C16H12Br2CuN8 (P-1): theory against experiment

Volume: calculated: r2SCAN+rVV10 11.21 Å³/atom | measured: 11.72 Å³/atom (293 K, diffraction)